Simulation summary

DFT-PBEsol gives TiNbAl4 [No. 38] a formation energy of -0.39 eV atom⁻¹.
rev-vdW-DF2 gives 3R graphite (carbon) (relaxed from C2/m) an atomic volume of 8.7 Å3/atom. When C (R-3m) is measured, the volume is 8.74 Å³/atom (diffraction).
DFT-PBE gives Nb2SiN [P4/mmm] a formation energy of -0.15 eV atom⁻¹.
PET-MAD-S 1.6 (machine-learned potential) predicts that Cd3MgSe3Te [No. 156] (+1% uniaxial deformation along [11-20]) has an atomic volume of 30.0 Å3/atom.
DFT-PBE gives ordered In0.75Ga0.25P [No. 8] (ε_biax = +0.75% in the (001) plane) a length of lattice vector a of 15.43 angstrom, a b of 4.155 angstrom, a cell parameter along the c axis of 7.131 angstrom, a volumetric mass density of 4.429 g/cm^3, a mean nearest-neighbour (NN) spacing of 2.492 angstrom and a shortest P–neighbor distance in the first coordination shell of 2.425 angstrom.
SCAN gives HgCdSTe [No. 160] (under an applied pressure of 1 GPa) a theoretical E_g of 0.00 eV.
hybrid DFT (HSE06) predicts that a two-dimensional (2D) nanosheet of ReNbS2Te2 has a theoretical E_g of 1.31 eV.
DFT-PBE predicts that AgCuAs2S2 [No. 31] has an atomic volume of 22.0 Å3/atom.